ordered W$_{0.5}$Mo$_{0.5}$SSe (space group Pm), sheet, layer count 2 by PBE+D3(BJ) → calculated smallest direct gap 1.111 eV [lab value: W0.5Mo0.5SSe (alloy, P63/mmc): optical gap = 1.74 eV (nanostructure, UV-Vis absorbance)]
Ge2SSe (space group P21/m), sheet, 2 layers by rVV10 → valence band maximum below the vacuum level 4.9 eV [lab value: Ge2SSe (alloy, Pnma): ionisation energy = 5.6 eV (XPS)]
PdSe (space group P4$_2$/m), $\mathrm{Cu_{Pd}}$ center (site 3 of 3), 1 out of 16 by PBE → substitution energy E$_{sub}$ 0.6 eV
Bi$_3$SbSTe$_5$ (space group P1), $\mathrm{V_{Te}}^{×}$ center (site 5 of 5), 30-atom supercell, elemental reference states by PET-OMat-S+D3(BJ) (machine-learned potential) → E$_f$ 1.4 eV
ordered InP$_{0.5}$As$_{0.5}$ (space group P$\bar{4}$m2), $\mathrm{In_{As}}^{×}$ center, 32-site supercell by PBE → mean radial shift ⟨Δr⟩ of the defect's first neighbours (negative if inward) 0.111 angstrom, maximum change in position of a host atom 0.137 angstrom
MgP$_2$SnS$_6$, $\mathrm{Si_{P}}$ center in a sheet, 1 out of 6 by r2SCAN → a-axis lattice constant 6.324 angstrom, separation of the outermost nuclei along the surface normal 3.410 angstrom, mean distance between the dopant and its 4 nearest neighbours 2.142 angstrom, relative change in area per atom -1.134 %
ordered Mg$_{0.5}$Zn$_{0.5}$O (space group P4/mmm), $\mathrm{Mg_{Zn}}^{×}$ center, -0.75% biaxial (001) strain, 32-atom supercell, elemental reference states by PBEsol → E$_f$ -2.8 eV
α-MgCl$_2$ (space group R$\bar{3}$m), sheet, layer count 4 by PBE+D3(BJ) → calculated band-gap energy 5.7 eV [lab value: bulk MgCl2 (R-3m): band gap = 7.5 eV (estimated from Cl K X-ray emission and absorption spectra)]